Computed values

## BaSrCl4 in P4/mmm
PET-OMat-S (machine-learned potential) results
formation enthalpy: -2.71 eV per atom

## BN in #187, two-dimensional (2D) nanosheet, 3 layers
DFT-LDA results
valence band maximum below the vacuum level: 6.03 eV

## VPtSi(110) surface in #216, 8.2 Å film
GGA-PBE results
theoretical VBM–CBM gap: 0.00 eV

## CuO(101) surface in #131, 5.1 Å film
GGA-PBEsol results
surface formation energy: 0.85 J m-2

## AlSb, (110) thin film, about 8 Å thick, with Bi for the outermost Sb
PBEsol+D3(BJ) results
vacuum work function: 4.51 eV

## wurtzite GaN(101̄0) surface in #186, 11.2 Å film
PET-MAD-S 1.6+D3(BJ) (machine-learned potential) results
surface formation energy: 2.09 J m-2

## Li₂MgAg₄Zn in #166, neutral magnesium on the lithium site, 32-atom cell, from the pure elements
MACE-MPA-0 (machine-learned potential) results
defect formation energy: 0.05 eV

## AlIn₃P₂AsSb in #25
GGA-PBE results
average distance d_avg from Al to the 4 nearest atoms: 2.476 Å

## Fe₅Ni₂ in #12
PET-OMat-S (machine-learned potential) results
formation enthalpy: 0.04 eV per atom

## Al4NiAg3 in R-3m
r²SCAN results
DOS near E_F (about ±0.4 eV): 0.355 states/eV per atom

## MoSeTe in #12, two-dimensional (2D) nanosheet, 1 layer
DFT-LDA results
valence band maximum below the vacuum level: 5.17 eV

## TaSi2 in P3112, Zr substituting for Ta, 1 in 9
r²SCAN results
DOS near E_F (about ±0.4 eV): 0.268 states/eV per atom

## SrTe₂(001) surface in #205, 15.9 Å film
GGA-PBE results
theoretical smallest direct gap: 1.545 eV

## HfTiN in #31
GGA-PBEsol results
average volume per atom: 13.6 Å^3/atom

## MnP₂O₆ in #162
MACE-MPA-0 (machine-learned potential) results
B_0: 159 GPa

## MgCdZn₂O₄ in #121
HSE results
theoretical VBM–CBM gap: 2.47 eV

## CdZnO₂ in #160, neutral missing oxygen atom (next to 1 Cd and 3 Zn), 28-atom cell, from the pure elements
GGA-PBEsol results
defect formation energy: 3.24 eV

## CoTi, (110) film, about 8 Å thick, with Ga for the outermost Ti
GGA-PBE results
vacuum work function: 4.69 eV

## Co₃NiGeSi₃ in #146, neutral missing nickel atom, 32-atom cell
GGA-PBEsol results
DOS near E_F (about ±0.4 eV): 0.365 states/eV per atom

## 3C-GaP(110) surface, 21.1 Å film
GGA-PBEsol results
E_vac − E_CBM: 4.34 eV
lab value: electron affinity 3.45 eV (single crystal, (110) face, cleaved surface, approximate preliminary value, photoemission)

## WMo₂ in #164, tantalum on the tungsten site, 1 in 9
PET-MAD-S 1.6 (machine-learned potential) results
substitution energy: -0.40 eV

## ZrTiSi4 in F222, As substituting for Si (next to 9 Si, 2 Ti and 3 Zr), 25% As
DFT-LDA results
DOS near E_F (about ±0.4 eV): 0.334 states/eV per atom

## CaZnCu₄ in #65
PET-MAD-S 1.6 (machine-learned potential) results
transverse sound velocity v_t of the polycrystalline aggregate: 2.500 km/s
elastic-constant Debye temperature T_D: 336.1 K

## CaF2-type PtAl₂
PET-OMAD-S (machine-learned potential) results
average volume per atom: 17.1 Å^3/atom
lab value: volume 17.20 Å³/atom (diffraction)

## L12 Zr₃Al
GGA-PBEsol results
average volume per atom: 20.3 Å^3/atom
lab value: volume 21.18 Å³/atom (diffraction)

## face-centered cubic K, neutral hydrogen interstitial, 27-atom cell
GGA-PBEsol results
maximum host-atom displacement: 0.280 Å

## LaAlO₃ in #140
GGA-PBE results
average volume per atom: 11.2 Å^3/atom
lab value: LaAlO3 (Pm-3m): volume 11.11 Å³/atom (diffraction)

## NaSnN(112̄0) surface in #186, 5.0 Å film
r²SCAN results
theoretical smallest direct gap: 1.110 eV

## ScGaP2O8 in P-4
SevenNet-l3i5 (machine-learned potential) results
B_0: 19 GPa

## HfTiTe₄, neutral missing hafnium atom in a sheet, 36-atom cell, from the pure elements
GGA-PBEsol results
remark: doubtful
defect formation energy: 4.12 eV

## cubic BaSnO₃
r²SCAN results
theoretical VBM–CBM gap: 1.50 eV
lab value: band gap 3.1 eV (perovskite)

## PtNiAl₂(110) surface in #47, 6.4 Å film
GGA-PBE results
vacuum work function: 4.72 eV